DFT results

copper(I) dicyanamide (space group Cmcm) (biaxially strained by +1% in the (010) plane) was studied in HSE06+D3, where its distance from copper to the furthest atom in its first coordination sphere equals 1.809 Å and its lattice strain Δd/d0 of the (010) planes equals -0.916 %.

Sc₂In₂GaN₅ (space group R-3m) was studied in PBEsol, where its static k value equals 43.0.

Within MACE-MPA-0 (machine-learned potential), Pb₂Sn₄Se₅Te (space group P3m1) is found to have a V/N of 29.3 A^3/atom.

Within PET-MAD-S 1.6 (machine-learned potential), CsBrI₂ (space group R-3m) is found to have a V/N of 46.3 A^3/atom.

Within r2SCAN, Na₂Se₅ (space group C2/m) (in the Na₂Te₅ lattice) is found to have a min. optical phonon freq. at Γ (imag. as negative) of -89.16 cm^-1.

LaMgAuAg (space group R3m) was studied in HSEsol, where its electronic density of states near the Fermi level (within about 0.2 eV) equals 0.581 states/eV per atom and its average band velocity magnitude at EF equals 6.042 10⁵ m/s.

Within HSE06, Co2SbAsTe2 (space group P21) (remark: without LO-TO splitting) is found to have a top zone-centre optical mode of 294 cm^-1.

PoO2 (space group Fm-3m) (+2% biaxial strain in the (001) plane) was studied in PBEsol (remark: without LO-TO splitting), where its top zone-centre optical mode equals 456 cm^-1.

Within HISS, Ti₄AuZnC₂ (space group P-6m2) is found to have a computed bandgap energy of 0.00 eV.

Ti2CGe (space group R3m) was studied in SevenNet-0 (machine-learned potential), where its enthalpy of formation equals -0.88 eV/atom.

NiAl (space group C2/m) was studied in PBEsol, where its compression modulus equals 164 GPa. As measured, NiAl (Pm-3m) has a bulk modulus of 166 GPa.

Cr2InB (space group P63/mmc) was studied in HSE06 (remark: doubtful), where its GH equals 54.56 GPa, its isotropic Young's modulus in the Voigt–Reuss–Hill (VRH) scheme equals 121.8 GPa, its elastic constant C11 equals 101.6 GPa, its elastic constant C12 equals 7.60 GPa, its elastic constant C13 equals 26.20 GPa and its elastic constant C33 equals 178.5 GPa.

Within SevenNet-l3i5 (machine-learned potential), LuCuO₂ (space group P6₃/mmc) (biaxially strained by -1% in the (10-10) plane) is found to have an E_strain of 2.407 meV/atom and a ⟨σ∥⟩ (tension positive) of -2.687 GPa.

Within LDA, D03 Fe₃Ga (space group Fm-3m) (applied [001]–[110] shear of +4.5%) is found to have a magnetic moment of 1.48 μB per atom.

Within HSE06, NiAl₄Ga (space group P4/mmm) (in the NiAl₄Si lattice) is found to have a min. optical phonon freq. at Γ (imag. as negative) of 153.6 cm^-1.

Zr₂Cu₃ (space group P4/nmm) was studied in r2SCAN, where its min. optical phonon freq. at Γ (imag. as negative) equals 57.26 cm^-1.

SnSi₆C (space group P-42m) (biaxially strained by +2.4% in the (001) plane) was studied in SCAN+rVV10, where its V/N equals 19.0 A^3/atom.

Within r2SCAN, AlScIn₂N₄ (space group Cmmm) is found to have a V/N of 11.3 A^3/atom.

GaO (space group Immm) was studied in WC, where its computed Eg^dir equals 1.727 eV.

ordered Zn₀.₈Hg₀.₂O (space group I4/m) was studied in SevenNet-0 (machine-learned potential), where its V/N equals 11.3 A^3/atom.

Within r2SCAN, D019 Ti₃Ga is found to have a V/N of 16.2 A^3/atom. Experimentally, it has a volume of 16.54 Å³/atom (diffraction).

Within HSE06, MnNi₅ (space group P2/m) is found to have a computed bandgap energy of 0.00 eV.

VTa₂B₂ (space group P4/mbm) was studied in r2SCAN, where its V/N equals 11.6 A^3/atom.

Within HSE06, CdTaN₂ (space group I4₁/amd) is found to have an electronic density of states near the Fermi level (within about 0.2 eV) of 0.294 states/eV per atom.

Within PBEsol, Ga₂AlSb₂As (space group Imm2) is found to have a computed Eg^dir of 0.541 eV.

NaAgYInI₆ (space group R3) (biaxially strained by +1% in the (0001) plane) was studied in PET-MAD-S 1.6 (machine-learned potential), where its E_strain equals 0.603 meV/atom and its ⟨σ∥⟩ (tension positive) equals 0.241 GPa.

delafossite silver aluminate (space group R-3m) ((10-10) biaxial strain, ε∥ = +2.4%, ε⊥ = 0) was studied in PBEsol, where its min. optical phonon freq. at Γ (imag. as negative) equals 103.1 cm^-1, its mean electronic dielectric constant ε∞ equals 6.073 and its zero-frequency electronic refractive index (directional average) equals 2.464.

dimolybdenum carbide (space group P-3m1) was studied in PBEsol, where its V/N equals 12.3 A^3/atom.

Within HSE06, GeTiO₄ (space group Cc) (biaxially strained by -1% in the (100) plane) is found to have a min. optical phonon freq. at Γ (imag. as negative) of 17.41 cm^-1.

BaLaAuO₄ (space group I4mm) was studied in HSE12s (remark: doubtful), where its computed bandgap energy equals 0.54 eV.

Within OFR2, YAuSO (space group Cm) (remark: doubtful: it includes the strain energy of another functional's geometry) is found to have a mixing energy relative to YAuO₂ and YAuS₂ in the R-3m structure of 23.96 meV/atom.

K2CdBr2Cl2 (space group C2/m) was studied in DD-r2SCANH, where its computed bandgap energy equals 6.38 eV.